DFT results

Compound & Symmetry & System & lab value & Functional & Atomic volume [Å^3/atom] \\
\hline
Ru3GaGe2 & P6/mmm & 60% unlike-species pairs, P6/mmm ordering & - & PET-OMAD-S (machine-learned potential) & 16.3 \\
Ti4ZrC4 & I4/m & - & - & PET-MAD-S 1.6 (machine-learned potential) & 12.0 \\
C29H23OP & Cc & external pressure of 1 GPa & C29H23OP (Cc) at ambient pressure: volume = 10.57 Å³/atom (273 K, diffraction) & rVV10 & 9.4 \\
HfNi6Al & Amm2 & - & - & MACE-MPA-0 (machine-learned potential) & 12.2 \\
Ca2Ti2SnO8 & C2/m & ε_[001] = -3%, uniaxial & - & DFT (PBEsol) & 12.7 \\
Ca4SnTe5 & I4/mmm & - & - & DFT (PBEsol) & 31.3 \\
NbMoPt6 & P4/mmm & -1% biaxial strain in the (001) plane & - & DFT (PBEsol) & 15.1 \\
Hg4S2SeTe & I-42m & - & - & PET-MAD-S 1.6 (machine-learned potential) & 29.2 \\